Computed values

Crystal & Symmetry & Method & Average volume per atom [Å3/atom] & experimental value \\
\hline
La3MnBi5 & P63/mcm & PBE & 30.3 & volume 29.46 Å³/atom (193 K, diffraction) \\
monoclinic Ca3NaO5Ti & C2/m & r2SCAN & 12.7 & - \\